{"formula": "Ba₄AlFeNb₂O₁₂", "sg": "Amm2, #38", "xc": "vdW-DF-cx", "largest spin moment on one atom [μB]": 3.898}
{"formula": "CdHgZnTe3", "sg": "P3m1", "xc": "Stillinger-Weber (force field)", "shear modulus (Hill average) [GPa]": 17.92, "Young's modulus (Hill average) [GPa]": 47.64, "elastic constant C11 [GPa]": 76.83, "elastic constant C12 [GPa]": 35.68, "elastic constant C13 [GPa]": 30.87, "elastic constant C33 [GPa]": 70.69}
{"formula": "Ta₂S₅", "sg": "I4/mmm, #139", "xc": "GGA-PBE", "formation energy [eV per atom]": -0.54}
{"formula": "1T-HfSe2", "sg": "P-3m1", "case": "at 2 GPa", "observed": "HfSe2 (1T octahedral layered, P-3m1) at ambient pressure: band gap 1.13 eV", "xc": "HSE", "remark": "doubtful: the step to a band edge, which was taken from another method's bands, may not hold here", "calculated band gap [eV]": 0.67}
{"formula": "Sr₃Ti₂PbO₉", "sg": "P4/mmm, #123", "xc": "LDA", "formation energy [eV per atom]": -3.15}
{"formula": "Na₂Hf₂O₅", "sg": "P4/mmm, #123", "xc": "HSE", "calculated smallest direct gap [eV]": 3.992}
{"formula": "K₄MgMn₃F₁₂", "sg": "Im3̄m, #229", "xc": "r²SCAN", "largest spin moment on one atom [μB]": 4.610}
{"formula": "CsTlF₃", "sg": "Fm3̄m, #225", "xc": "GGA-PBEsol", "formation energy [eV per atom]": -2.44}